First-principles data

BLYP run on YAlF6 (Fm-3m, #225) (remark: without LO-TO splitting) finished: highest-frequency Γ mode without LO–TO splitting = 623 1/cm
DFT (r2SCAN) run on wurtzite zinc telluride, -1.2% biaxial strain in the (10-10) plane (remark: without LO-TO splitting) finished: highest-frequency Γ mode without LO–TO splitting = 184 1/cm [expt.: unstrained ZnTe (zinc blende, F-43m): highest zone-centre phonon 177 cm⁻¹ (single crystal, 300 K, off-resonance Raman)]
PET-OMat-S (machine-learned potential) run on RhPd5 (P4/mmm, #123), -3% biaxial strain in the (100) plane, other dimensions held (remark: without LO-TO splitting) finished: highest-frequency Γ mode without LO–TO splitting = 250 1/cm
DFT (PBEsol) run on Ca2N2H (C2/c, #15) (remark: without LO-TO splitting) finished: highest-frequency Γ mode without LO–TO splitting = 1301 1/cm
SevenNet-0 (machine-learned potential) run on Au3Mn2 (I4/mmm, #139) (remark: not the ground state; without LO-TO splitting) finished: highest-frequency Γ mode without LO–TO splitting = 176 1/cm
DFT (r2SCAN) run on ordered Hg0.2Zn0.8S0.8Se0.2 (Imm2, #44) (remark: without LO-TO splitting) finished: highest-frequency Γ mode without LO–TO splitting = 319 1/cm
AM05 run on PbGe2Si5 (I-42m, #121) (remark: without LO-TO splitting) finished: highest-frequency Γ mode without LO–TO splitting = 478 1/cm
DFT (PBEsol) run on ordered Ga0.25Al0.75As0.75Sb0.25 (P3m1, #156), +1.2% biaxial strain in the (0001) plane (remark: without LO-TO splitting) finished: highest-frequency Γ mode without LO–TO splitting = 358 1/cm
DFT (PBEsol) run on AgNiCu2 (Pmm2, #25) (remark: without LO-TO splitting) finished: highest-frequency Γ mode without LO–TO splitting = 255 1/cm
DFT (r2SCAN) run on MgAgP (P4/nmm) (remark: without LO-TO splitting) finished: highest-frequency Γ mode without LO–TO splitting = 330 1/cm
HSE06+D3(BJ) run on Zr2SSeTe2 (P3m1) (remark: without LO-TO splitting) finished: highest-frequency Γ mode without LO–TO splitting = 307 1/cm
DFT (PBEsol) run on rutile stannic oxide (P42/mnm, #136), -0.75% biaxial strain in the (100) plane (remark: without LO-TO splitting) finished: highest-frequency Γ mode without LO–TO splitting = 738 1/cm [expt.: unstrained SnO2 (rutile (cassiterite), P42/mnm): highest zone-centre phonon 773 cm⁻¹ (Raman)]
SevenNet-l3i5 (machine-learned potential) run on Hf2GaC (R-3m), +1.5% uniaxial strain along [11-20], other dimensions held (remark: without LO-TO splitting) finished: highest-frequency Γ mode without LO–TO splitting = 496 1/cm
r2SCAN+D4 run on Cs2Ba2AsSb (P4mm), at 2 GPa (remark: without LO-TO splitting) finished: highest-frequency Γ mode without LO–TO splitting = 136 1/cm
hybrid DFT (HSE06) run on V2MoN3 (R32, #155), on the lattice of Ta2MoN3 (remark: without LO-TO splitting) finished: highest-frequency Γ mode without LO–TO splitting = 507 1/cm
DFT (r2SCAN) run on ScB3As4 (P-4m2) (remark: without LO-TO splitting) finished: highest-frequency Γ mode without LO–TO splitting = 713 1/cm
PET-OMAD-S (machine-learned potential) run on ordered In0.5Al1.5Ru (P4/mmm, #123) (remark: doubtful: it relaxed to a cell whose proportions differ from the given one's by over 8%; without LO-TO splitting) finished: highest-frequency Γ mode without LO–TO splitting = 410 1/cm
DFT (PBEsol) run on BaSrScNbO6 (Cm, #8), -0.5% biaxial strain in the (001) plane (remark: without LO-TO splitting) finished: highest-frequency Γ mode without LO–TO splitting = 804 1/cm
hybrid DFT (HSE06) run on HfZn2Si (P4/mmm) (remark: without LO-TO splitting) finished: highest-frequency Γ mode without LO–TO splitting = 305 1/cm
PET-OMAD-S (machine-learned potential) run on BaAuAgSnGe (C2, #5) (remark: without LO-TO splitting) finished: highest-frequency Γ mode without LO–TO splitting = 170 1/cm
DFT (r2SCAN) run on layered hexagonal MgMoN2 (remark: without LO-TO splitting) finished: highest-frequency Γ mode without LO–TO splitting = 793 1/cm
hybrid DFT (HSE06) run on NiSnF6 (R-3, #148), -1% uniaxial strain along [0001] (remark: without LO-TO splitting) finished: highest-frequency Γ mode without LO–TO splitting = 637 1/cm
DFT (PBEsol) run on Rh2Ni3 (I4/mmm, #139) (remark: without LO-TO splitting) finished: highest-frequency Γ mode without LO–TO splitting = 271 1/cm
PET-OMat-S (machine-learned potential) run on Zn3SiGe2P6 (C2) (remark: without LO-TO splitting) finished: highest-frequency Γ mode without LO–TO splitting = 447 1/cm